DFT results

FePTe3, atomically thin sheet, uniaxial strain of +4% in the sheet plane, transverse to the shortest primitive vector / WC / calculated energy gap 0.00 eV
hafnium orthosilicate (HfSiO4) (Cmmm), +1.5% [001] uniaxial strain, lateral dimensions fixed / DFT (PBE) / calculated energy gap 1.83 eV; vs experimental value: unstrained HfSiO4 (amorphous): band gap = 6.0 eV
zinc-blende boron monophosphide, uniaxial strain ε = -0.5% along [111] / GW (G0W0 from PBE) / calculated energy gap 1.88 eV; vs experimental value: unstrained BP (adamantine, F-43m): band gap = 2.0 eV (300 K)
BiScSb2Se2Te4, atomically thin sheet / HSE06 hybrid DFT / calculated energy gap 1.28 eV
W2InCuO8 (P2), uniaxial strain ε = +2% along [001] / DFT (PBEsol) / calculated energy gap 0.60 eV
CaTe (P63/mmc) / HSE06 hybrid DFT / calculated energy gap 2.36 eV; vs experimental value: CaTe (Fm-3m): optical gap = 4.1 eV
bcc elemental silicon (Im-3m) / DFT-LDA / calculated energy gap 0.00 eV; vs experimental value: Si (α): band gap = 1.1 eV
Cd4MgSe2Te3 (I-4m2) / HSEsol / calculated energy gap 1.54 eV
Cu2CaSrO4 (I4/mmm) / PW91 / calculated energy gap 0.00 eV
TaHf6C7 (C2/m) / RPBE / calculated energy gap 0.00 eV
magnesia (MgO) (Fm-3m), +2.4% (001) biaxial strain / PBEsol+D3(BJ) / calculated energy gap 4.55 eV; vs experimental value: unstrained MgO (Fm-3m): band gap = 7.77 eV (reflectance)
Na2PF (P3), uniaxial strain ε = +0.75% along [0001] / AM05 / calculated energy gap 0.00 eV
wurtzite aluminium nitride, -0.75% (0001) biaxial strain / GW (G0W0 from PBE) / calculated energy gap 5.67 eV; vs experimental value: unstrained AlN (2H, P63mc): band gap = 6.2 eV (direct)
TiMoN2 (P-6), +4.5% biaxial strain in the (0001) plane, other dimensions held / DFT (PBEsol) / calculated energy gap 0.00 eV
BeAu (R-3m) / DFT (PBE) / calculated energy gap 0.00 eV; vs experimental value: BeAu (P213): band gap = 0 eV (a metal, no gap)
Hf2BiNaO6 (P4/mmm) / WC / calculated energy gap 1.92 eV
V6PN2 (P-31m), +6.75% shear strain between [11-20] and [1-100] / DFT (PBE) / calculated energy gap 0.00 eV
ordered AlSb0.25As0.75 (P-43m) / r2SCAN meta-GGA / calculated energy gap 1.08 eV
MnCrPGe (Cm), uniaxial strain ε = -2% along [100] / LAK (remark: doubtful) / calculated energy gap 0.00 eV
TaScSr2O6 (C2/c), +1.5% biaxial strain parallel to (001), zero out-of-plane strain / DFT (PBE) / calculated energy gap 3.44 eV
zinc-blende GaN (F-43m) / GW (G0W0 from LDA) / calculated energy gap 3.07 eV; vs experimental value: band gap = 3.3 eV (zincblende, 0 K)
cubic strontium titanium oxide, uniaxial strain ε = -3% along [001] / HSE06 hybrid DFT / calculated energy gap 3.26 eV; vs experimental value: unstrained SrTiO3 (cubic perovskite, Pm-3m): band gap = 3.2 eV
andalusite (Al2SiO5), -0.75% (001) biaxial strain / vdW-DF2 / calculated energy gap 4.96 eV; vs experimental value: unstrained Al2SiO5 (andalusite, Pnnm): band gap = 9.2 eV (300 K, normal-incidence specular reflectance)
ordered Sn0.375Ge0.625 (Pm), -0.5% (001) biaxial strain / RPBE / calculated energy gap 0.00 eV
Hf2SrBaO6 (P4/mmm), uniaxial strain ε = +1% along [110] / DFT (PBEsol) / calculated energy gap 3.48 eV
NbTi3ZrN5 (I4mm), -1.5% (001) biaxial strain / DFT-LDA / calculated energy gap 0.00 eV
Hg2SeTe (Amm2), on the lattice of Cd2SeTe / MS2 / calculated energy gap 0.00 eV
H4FePtO4 (P2/m) / optB86b-vdW / calculated energy gap 0.00 eV
HgNi3O4 (Pm-3n) / r2SCAN meta-GGA / calculated energy gap 0.00 eV
InB7N8 (Cmm2) / HSE06 hybrid DFT / calculated energy gap 3.79 eV
Ti2PbBaO6 (P4/mmm) / WC / calculated energy gap 1.85 eV
hexagonal zinc telluride (P63mc), uniaxial strain ε = -2% along [0001] / HSE06@PBE / calculated energy gap 2.16 eV; vs experimental value: ZnTe (P63mc): band gap = 2.3 eV (nanostructure, micro-photoluminescence of single nanowires at room temperature)